Simulation summary

According to HSE06, Ga4HgAs4S [I-4] has a theoretical least direct gap of 0.98 eV. According to HSE06, HgAg2GeS4 [Pc] has a theoretical least direct gap of 1.54 eV. At the PBE0 level, WO2F [I4/mcm] shows a theoretical least direct gap of 2.03 eV, a density of 6.68 g/cm³ and an energy above competing phases of 102 meV/atom. According to HSE06, Hf3GeO8 [P-43m] has a theoretical least direct gap of 6.17 eV and a theoretical band gap with spin-orbit coupling of 6.14 eV. According to HSE06, HgTeO4 [P2/c] has a theoretical least direct gap of 3.32 eV, a density of 7.29 g/cm³ and an energy above competing phases of -26 meV/atom. Experimentally, Ba0.5Sr0.5TiO3 (alloy, Pm-3m) has an optical gap of 3.2 eV (film, spin-coated at 8000 rpm on Si, annealed at 850 C, Tauc plot from reflectance). Experimentally, BaSrTi2O6 (alloy, Pm-3m) has a smallest direct gap of 3.96 eV (film, optical transmittance). According to r2SCANh, BaSrTi2O6 (BST50) [P4mm] has a theoretical least direct gap of 3.59 eV, a theoretical band gap with spin-orbit coupling of 3.11 eV, a density of 5.60 g/cm³ and an energy above competing phases of 3 meV/atom. According to r2SCAN+rVV10, spinel MgTm2Se4 (remark: 4f levels left out) has a theoretical least direct gap of 1.84 eV. According to HSE06, Sc3TeI7 [P3m1] has a theoretical least direct gap of 2.49 eV. According to HSE06, GdKO2 [R-3m] has a theoretical least direct gap of 5.41 eV. According to HSE06, CoAgF6 [P-1] has a theoretical least direct gap of 1.92 eV. At the HSE06 level, VNiO4 [C2/m] shows a theoretical least direct gap of 2.08 eV, a density of 4.33 g/cm³ and an energy above competing phases of 165 meV/atom. At the HSE06 level, BaGeTeO6 [P312] shows a theoretical least direct gap of 5.23 eV and a theoretical band gap with spin-orbit coupling of 5.06 eV. According to HSE06, InCu2BSe4 [I-4] has a theoretical least direct gap of 1.72 eV. According to HSE06, AlZn2CuS4 [I-42m] has a theoretical least direct gap of 3.09 eV. According to HSE06, Al2Zn2S5 [C2] has a theoretical least direct gap of 4.05 eV, a density of 3.03 g/cm³ and an energy above competing phases of 31 meV/atom. According to HSE06, Ba2P7Cl [P21/m] has a theoretical least direct gap of 2.68 eV, a density of 3.38 g/cm³ and an energy above competing phases of -2 meV/atom. At the HSE06 level, BaGeS3 [P21/c] shows a theoretical least direct gap of 3.68 eV. According to HSE06, AgHg2AlTe4 [I-4] has a theoretical least direct gap of 0.92 eV. In experiments on YAl3(BO3)4 (R32), the optical gap is 7.29 eV (vacuum-ultraviolet transmission cutoff), the optical gap is 7.5 eV (ultraviolet transmission cutoff) and the density is 3.72 g/cm³ (huntite type, single crystal). At the r2SCANh level, YAB (yttrium aluminum borate) shows a theoretical least direct gap of 7.15 eV, a theoretical band gap with spin-orbit coupling of 7.10 eV, a density of 3.77 g/cm³ and an energy above competing phases of -18 meV/atom. At the r2SCAN+rVV10 level, Al2Ge4O12 [P-1] shows a theoretical least direct gap of 3.22 eV. At the r2SCAN level, Mg2OS [Pmmn] shows a theoretical least direct gap of 3.94 eV. In the lab, In2Ge2O7 (C2/m) shows a band gap of 4.43 eV. According to r2SCANh, thortveitite-type indium germanate has a theoretical least direct gap of 3.72 eV, a density of 5.72 g/cm³ and an energy above competing phases of -9 meV/atom. At the HSE06 level, ZnAg2GeSeS3 [Cm] shows a theoretical least direct gap of 1.41 eV. Experiment gives Ca2SnO4 (Pbam) a band gap of 5.05 eV. At the HSE06 level, Ca2SnO4 (calcium orthostannate) [Pbam] shows a theoretical least direct gap of 4.57 eV and a theoretical band gap with spin-orbit coupling of 4.50 eV.